Computed values

Mg2Si in Fm-3m by SevenNet-0 (machine-learned potential) => formation energy -0.11 eV per atom [experiment: formation enthalpy = -67 kJ/mol]
TaWTi in No. 156 by PBEsol (remark: doubtful: it includes the strain energy of another functional's geometry) => formation energy 0.32 eV per atom
HfNb₅N₆ in No. 155 by PW91 (remark: doubtful: it includes the strain energy of another functional's geometry) => formation energy -1.45 eV per atom
BaSrF₄ in No. 123 by LDA => formation energy -4.44 eV per atom
MnPt₂Ni₉ in No. 164 by PBEsol => formation energy -0.07 eV per atom
Li₃HgB₄C₄ in No. 10 by PBE+D3(BJ) (remark: doubtful: it includes the strain energy of another functional's geometry) => formation energy -0.14 eV per atom
monoclinic Ni₄B₃ by PBE (remark: doubtful: it includes the strain energy of another functional's geometry) => formation energy -0.25 eV per atom [experiment: Ni4B3 (orthorhombic, Pnma): formation enthalpy = -179.1 kJ/mol (298 K)]
MgLu2S4 in Fd-3m by PBE (remark: doubtful: it includes the strain energy of another functional's geometry) => formation energy -1.89 eV per atom
AgTlSe2 in I-42d by vdW-DF-cx (remark: doubtful: it includes the strain energy of another functional's geometry) => formation energy -0.09 eV per atom
EuLaNiGa₇ in No. 99 by PBE+U => formation energy -0.52 eV per atom
Au₃Ag₂In₂Sn₃ in No. 6 by SCAN (remark: doubtful: it includes the strain energy of another functional's geometry) => formation energy -0.04 eV per atom
YLiSi in No. 189 by PBEsol => formation energy -0.64 eV per atom